Task: estimate the rev-vdW-DF2 result for Hf₃S₃Se₂Te in P3m1, no. 156 (+1.5% biaxial strain in the (0001) plane).
Answer: density of states within about 0.2 eV of the Fermi energy 0.189 states/eV per atom, strain energy 4.385 meV atom⁻¹ and average of the two in-plane principal stresses (tension taken as positive) 1.991 GPa

Q: What does vdW-DF3-opt1 give for CaMgAsCl in R3̄m, no. 166?
A: The V/N is 23.8 Å3/atom.

Task: estimate the PBEsol+D3 result for CdGa2O4 in P-42m (+2.4% biaxial strain in the (001) plane, other dimensions held).
Answer: calculated Eg^dir 1.221 eV
In the lab, unstrained CdGa2O4 (Fd-3m) shows a band gap of 3.5 eV (powder, diffuse reflectance).

Q: What does HSE06 give for Sc₂PbSnO₆ in R3, no. 146 (+3% biaxial strain in the (0001) plane) (remark: without LO-TO splitting)?
A: The ω_max(Γ) is 630 1/cm.

Task: estimate the PBEsol result for MgGaAlSeS₂Te in P1, no. 1 (-0.8% biaxial strain in the (001) plane).
Answer: static dielectric constant 9.3

Task: estimate the r2SCAN result for Rb3K2I5 in Immm.
Answer: directional harmonic mean hole mass ⟨1/mh*⟩⁻¹ 1.263 m₀

Task: estimate the PBEsol+SOC result for GeRu2O6 in P-31m.
Answer: density of states within about 0.2 eV of the Fermi energy 0.563 states/eV per atom, maximum local spin moment 0.694 μB and largest magnitude of the atomic orbital moment μL 0.044 μB

Q: What does HSE06 give for SrCu₄Sb₂ in R3̄m, no. 166 (on the lattice of SrCu4As2)?
A: The density of states within about 0.2 eV of the Fermi energy is 0.181 states/eV per atom.

Q: What does MACE-MPA-0 (machine-learned potential) give for In₄SiO₈ in C2/m, no. 12?
A: The B0 is 97 GPa.

Task: estimate the r²SCAN+rVV10 result for CaYSeS in R3m, no. 160.
Answer: formation energy from the elements -2.31 eV atom⁻¹

Q: What does rSCAN give for SnHfO₃ in R3̄c, no. 167?
A: The formation energy from the elements is -2.61 eV atom⁻¹.

Task: estimate the r2SCAN result for Fe₃N₂ in I4/mmm, no. 139 (+0.75% uniaxial strain along [100]) (remark: not the ground state; doubtful: the cells may be in different spin or electronic states, so their differences needn't come from the stated change).
Answer: density of states within about 0.4 eV of the Fermi energy 0.718 states/eV per atom, Γ-point frequency of the computational cell's topmost phonon branch 633.0 1/cm, maximum local spin moment 3.033 μB, strain energy -7.408 meV atom⁻¹ and uniaxial stress (+ tensile, − compressive) 2.308 GPa

Q: What does PBEsol give for SrCd₂PtPb in I4mm, no. 107?
A: The density of states within about 0.2 eV of the Fermi energy is 0.534 states/eV per atom.

Task: estimate the HSE06 result for BaYTe₂ in R3̄m, no. 166.
Answer: calculated bandgap energy 0.00 eV

Task: estimate the HSE06 result for Cs₂Ga₂As₂O in C2/m, no. 12 (+6.75% shear strain between [100] and [010]).
Answer: calculated Eg^dir 1.706 eV, strain energy 8.931 meV atom⁻¹ and shearing stress (τ) 1.564 GPa

Q: What does GFN1-xTB (tight binding) give for In₂Al₂NP₃ in Amm2, no. 38?
A: The softest optical mode frequency at q = 0 (negative if unstable) is 35.75 1/cm.

Q: What does r2SCAN give for Sr₂CoAuC in P4/mmm, no. 123?
A: The softest optical mode frequency at q = 0 (negative if unstable) is 38.54 1/cm.

Task: estimate the r2SCAN result for BaNiSn₃ in I4mm, no. 107 (-1% biaxial strain in the (001) plane).
Answer: lattice parameter a 4.782 Å, cell parameter along the c axis 11.06 Å, mass per unit volume 7.251 g cm⁻³, mean NN distance 2.757 Å, minimum distance from Ni to its nearest neighbors 2.552 Å and first-shell Ni bond distance (max.) 2.600 Å
As measured, unstrained BaNiSn3 (I4mm) has a = 4.82 Å (single crystal, single-crystal X-ray diffraction).

Q: What does r2SCAN give for Sc₂PtPd in Fm3̄m, no. 225?
A: The lattice parameter a is 6.573 Å, the mass per unit volume is 9.155 g cm⁻³ and the mean NN distance is 2.846 Å.

Task: estimate the PBEsol+D3(BJ) result for zinc blende gallium mononitride (+3% shear strain between [110] and [001]).
Answer: strain energy 4.850 meV atom⁻¹ and shearing stress (τ) 4.630 GPa

Q: What does PBEsol on HSE06 bands + spin-orbit coupling give for carborundum in P4₂/mnm, no. 136 (+1.6% biaxial strain in the (001) plane) (remark: doubtful)?
A: The mobility of electrons along the normal to the strained plane at T = 300 K is 1132 cm²/Vs, the one-third of the trace of the hole mobility tensor at 300 K is 346.9 cm²/Vs, the mean μp within the strained plane at T = 300 K is 468.4 cm²/Vs and the hole mobility μh normal to the plane of strain at 300 K is 103.8 cm²/Vs.
When SiC (4H, P63mc) is measured, the hole mobility is 0.012 m²/(V s) (300 K, undoped). When unstrained SiC (4-layer polytype, P63mc) is measured, the electron mobility is 900 cm²/(V s) (300 K, handbook's upper value for pure samples).

Task: estimate the HSE06 result for VMoN2 in Amm2 (remark: doubtful: it includes the strain energy of another functional's geometry).
Answer: formation energy from the elements -0.81 eV atom⁻¹

Q: What does r2SCAN give for Ba₂Mg₂Bi₂O in P6₃/mmc, no. 194?
A: The V/N is 29.8 Å3/atom.

Q: What does r²SCAN+D3(BJ) give for SbS₂ in C2/m, no. 12?
A: The calculated Eg^dir is 0.944 eV.

Q: What does LDA give for Hg5Se3Te2 in R3m (remark: doubtful: it includes the strain energy of another functional's geometry)?
A: The formation energy from the elements is -0.14 eV atom⁻¹.

Task: estimate the MACE-MPA-0 (machine-learned potential) result for silver indium ditelluride in I4̄2d, no. 122 (-2.4% biaxial strain in the (100) plane, other dimensions held) (remark: without LO-TO splitting).
Answer: ω_max(Γ) 166 1/cm
Measurements on unstrained AgInTe2 (I-42d) find a highest zone-centre phonon of 168 cm⁻¹ (far-infrared reflectivity).

Q: What does PBEsol give for TiTaGaC in P3̄m1, no. 164?
A: The V/N is 13.7 Å3/atom.

Task: estimate the LDA result for TaGaSeCl₄ in C2, no. 5 (-3% uniaxial strain along [100]).
Answer: calculated bandgap energy 1.59 eV

Task: estimate the PBEsol result for CsRbCa2As2 in P4mm.
Answer: average electron effective mass 0.22 m₀

Q: What does HLE17 give for TaSi4C5 in P3m1?
A: The calculated bandgap energy is 0.00 eV.

Task: estimate the vdW-DF2 result for SrAg2Se2 in P-3m1.
Answer: V/N 27.8 Å3/atom

Task: estimate the LDA result for HfMo₂NbN₄ in Pmm2, no. 25.
Answer: V/N 10.1 Å3/atom